Computed values

Compound; Space group; System; Method; Remark; Calculated lowest direct bandgap [eV]; experiment
rhombohedral Ge₂SeTe; R3̄m; -; HSE06@PBE; -; 0.439; -
trigonal Mg₅ZnO₆; P31m; at 15 GPa; optB88-vdW; -; 3.399; -
CaCNAs; R3m; -; HSEsol; -; 2.229; -
trigonal Bi₅SbSe₂Te₇; P3m1; -; LDA (VWN); doubtful: the gap is so narrow that the bands may be crossed or inverted; 0.095; -
Ru4Ge3Sn; R3; -; PBE; doubtful: the gap is so narrow that the bands may be crossed or inverted; 0.156; -
tetragonal MgZnO₂; P4̄m2; -; HSE06; -; 3.411; MgZnO2 (alloy, P63mc): band gap 4.5 eV (film)
tetragonal Pb₂HfTiO₆; P4/mmm; -; HSE06; -; 3.597; -
rhombohedral K₅Cl₄Br; R3̄m; -; BLYP; -; 4.685; -
PbCdS2; P3m1; at 1 GPa; PBE; -; 1.886; -
trigonal B₂NP; P3m1; -; LDA; doubtful: the gap is so narrow that the bands may be crossed or inverted; 1.104; -
trigonal CaMg₂Bi₂; P3̄m1; +1% uniaxial strain along [1-100], other dimensions held; r2SCAN; -; 1.061; -
monoclinic BaSr₃Si₄N₈; Cm; +3% biaxial strain in the (001) plane; HSE06@PBE; -; 3.867; -
trigonal TiGeSi₂O₈; P3m1; at 5 GPa; HSEsol; -; 6.364; -
trigonal Ga₅AlAs₆; P3m1; -; HSE06@PBE; -; 1.357; -
antifluorite Li2Te; Fm-3m; -1.5% uniaxial strain along [001]; PBE; -; 3.254; -
fluorite CdF2; Fm-3m; -; PBE+SOC; -; 3.615; smallest direct gap 8.7 eV
tetragonal Cd₂ZnSe₃; I4̄m2; +2% biaxial strain in the (001) plane; LDA; -; 0.534; unstrained Cd2ZnSe3 (alloy, P63mc): band gap 1.99 eV (295 K, photoluminescence)
orthorhombic GeSi₁₁; Pmm2; +3% uniaxial strain along [010]; LDA; doubtful: the gap is so narrow that the bands may be crossed or inverted; 0.146; -
orthorhombic Sr₂SnS₄; Ama2; +1.2% biaxial strain in the (010) plane; WC; -; 2.369; -
3R-WS₂; -; -; PBE+D3(BJ); -; 1.930; smallest direct gap 2.06 eV (3R, 77 K, A exciton transition energy, exciton binding not added)
zinc-blende ZnS; F-43m; +1.5% biaxial strain in the (001) plane; HSE06@PBE; -; 3.264; unstrained ZnS (sphalerite, F-43m): band gap 3.6 eV (at Γ)
Sb₂SeTe₂; -; free-standing 2D crystal, +2.4% biaxial strain in its plane; r2SCAN; -; 0.976; -
cubic Na₂O; Pn3̄m; -; r2SCANh; -; 1.717; -
Sc2BN3; Immm; -; GW (G0W0 from PBE); -; 2.167; -